{"compound": "Al3CuTi2", "space_group": "R-3m, #166", "system": "+1.5% biaxial strain parallel to (11-20)", "method": "MACE-MPA-0 (machine-learned potential)", "minimum optical phonon frequency ω_min at the Γ point (imaginary modes negative) [1/cm]": 85.16}
{"compound": "CuMo6Pt", "space_group": "Pm-3, #200", "method": "DFT-PBEsol", "atomic volume [Å³ per atom]": 14.8}
{"compound": "AlGa3O4", "space_group": "C2", "method": "DFT-HSE06", "computed direct band gap [eV]": 3.454}
{"compound": "C3GeSi6", "space_group": "R3m, #160", "method": "DFT-PBEsol", "remark": "without LO-TO splitting", "highest-frequency Γ mode without LO–TO splitting [1/cm]": 769}
{"compound": "CoC2N2S2", "space_group": "C2/m", "method": "optB88-vdW+U", "atomic volume [Å³ per atom]": 16.2, "expt.": "volume 16.72 Å³/atom (300 K, diffraction)"}
{"compound": "Fe2Mn2Ni", "space_group": "I4mm, #107", "method": "DFT-r2SCAN", "atomic volume [Å³ per atom]": 13.0}
{"compound": "MgNiSc2", "space_group": "P4/mmm, #123", "method": "DFT-r2SCAN", "formation energy per atom [eV per atom]": -0.28}
{"compound": "AlAsGa2Sb2", "space_group": "Imm2, #44", "method": "PET-OMat-S (machine-learned potential)", "isotropic shear modulus μ (Hill approximation) [GPa]": 31.20, "isotropic Young's modulus in the Voigt–Reuss–Hill (VRH) scheme [GPa]": 77.41, "ν (Hill average)": 0.240, "empirical-model Hv [GPa]": 4.712, "polycrystalline P-wave velocity [km/s]": 4.347, "transverse elastic wave velocity in the polycrystal [km/s]": 2.541}